Simulation summary

Within GGA-PBEsol, orthorhombic AgW3 [Cmmm] (external pressure of 1.5 GPa) is found to have a cell volume per atom of 15.8 Å³/atom.

Within DFT-LDA, α-aluminium phosphate ((0001) biaxial strain, ε = +2%) is found to have a conduction-band effective mass of 0.53 m0.

Within TPSS, rhombohedral AsISn2 [R-3m] (external pressure of 1.5 GPa) (remark: doubtful) is found to have a DOS within ~0.2 eV of E_F of 0.135 states/eV per atom.

Within Stillinger-Weber (force field), Cd5ZnS2Se4 [P3m1] is found to have a min. optical phonon freq. at Γ (imag. as negative) of 35.67 cm⁻¹.

trigonal MoN6Ti2V3 [P3m1] (external pressure of 10 GPa) was studied in r²SCAN, where its DOS within ~0.4 eV of E_F equals 0.644 states/eV per atom.

Within GGA-PBE, B2 LaMg ((001) biaxial strain, ε = -2%) is found to have a DOS within ~0.2 eV of E_F of 1.057 states/eV per atom, an average v_F of 3.545 10⁵ m/s, an elastic strain energy of 3.536 meV atom⁻¹ and a ⟨σ_∥⟩ (tension positive) of -0.882 GPa.

monoclinic Co3Fe3Ni5Pt [Pm] was studied in EAM (force field), where its min. optical phonon freq. at Γ (imag. as negative) equals 64.38 cm⁻¹.

Within GGA-PBE, Ga4PAs2Sb [Amm2] (-1% uniaxial strain along [010]) is found to have an elastic strain energy of 0.834 meV atom⁻¹ and a uniaxial normal stress (compression negative) of -1.015 GPa.

In experiments on Bi2O3 (alpha, monoclinic, P21/c), a = 5.849, b = 8.164, c = 7.504 Å (300 K, synchrotron powder XRD, on the paper's own axes). In experiments on unstrained Bi2O3 (α (bismite), P21/c), the density is 9.371 g/cm³ (298 K, X-ray density). Within r²SCAN, alpha-bismuth(III) oxide [P21/c] ((010) biaxial strain, ε = -3%) is found to have a unit-cell edge length a of 5.704 Å, a b-axis length of 8.479 Å, a lattice parameter c of 7.273 Å, a crystallographic density D_x of 9.543 g/cm3, a mean NN distance of 2.164 Å and a shortest center-to-vertex distance in the O coordination polyhedron of 2.130 Å.

Within GGA-PBE, rhombohedral ordered AlP0.5Sb0.5 [R3m] ((0001) biaxial strain, ε_∥ = +1%, ε_⊥ = 0) is found to have a computed band gap of 0.32 eV.

PbCuO2 [P4/nmm] was studied in rev-vdW-DF2, where its cell volume per atom equals 15.9 Å³/atom.

Within GGA-PBE, MoSi2-type Al2Fe (remark: doubtful: so small a gap may close between the k-points) is found to have a computed band gap of 0.08 eV.

A sheet of Sb2Te3 (-0.5% biaxial strain in its plane) was studied in GGA-PBE (remark: without LO-TO splitting), where its highest Γ-point phonon frequency equals 172 cm⁻¹.

4H-zinc sulphide [P63mc] ((0001) biaxial strain, ε = -1.6%) was studied in GGA-PBEsol, where its out-of-plane strain normal to (0001) equals 1.040 %.

tetragonal Al3Cu [P4/mmm] was studied in GGA-PBE (remark: doubtful), where its average v_F equals 11.10 10⁵ m/s, its ν_H equals 0.286 and its aggregate compressional wave velocity V_P equals 6.247 km s⁻¹.

Ag2As2S3TeSe2 [Cm] was studied in GGA-PBE, where its cell volume per atom equals 28.5 Å³/atom.

Within DFT-LDA, B20 cobalt monosilicide [P213] ((001) biaxial strain, ε = -0.5%) is found to have an elastic strain energy of 0.733 meV atom⁻¹ and a ⟨σ_∥⟩ (tension positive) of -2.298 GPa.

NbO2 [P42/mnm] (on the lattice of IrO2) was studied in GGA-PBEsol, where its mean NN distance equals 1.939 Å and its ⟨d⟩ from the Nb site to its 6 NNs equals 1.983 Å.

Within PBE+D3(BJ), tetragonal CuS (copper monosulfide) [P42/mmc] (external pressure of 5 GPa) is found to have a computed band gap of 0.00 eV.

When BaCu2O2 (I41/amd) is measured, the volume is 16.48 Å³/atom (diffraction). Within GGA-PBE, tetragonal BaCu2O2 [I41/amd] is found to have a cell volume per atom of 17.0 Å³/atom.

rhombohedral Li2Mn3NiO8 [R-3m] ((0001) biaxial strain, ε = -0.5%) was studied in GGA-PBE (remark: not the ground state), where its cell volume per atom equals 9.9 Å³/atom.

Experiment gives K3Bi (P63/mmc) at ambient pressure a volume of 45.17 Å³/atom (diffraction). cubic K3Bi (potassium bismuthide) [Fm-3m] (external pressure of 2 GPa) was studied in r²SCAN, where its cell volume per atom equals 35.4 Å³/atom.

collapsed tetragonal Ca122 ((110) biaxial strain, ε_∥ = -2.4%, ε_⊥ = 0) was studied in PET-OMat-S (machine-learned potential) (remark: without LO-TO splitting), where its highest Γ-point phonon frequency equals 333 cm⁻¹.

Within r²SCAN, hexagonal HfN (hafnium mononitride) [P63/mmc] (under uniaxial strain of +0.8% in the [0001] direction) (remark: without LO-TO splitting) is found to have a highest Γ-point phonon frequency of 641 cm⁻¹.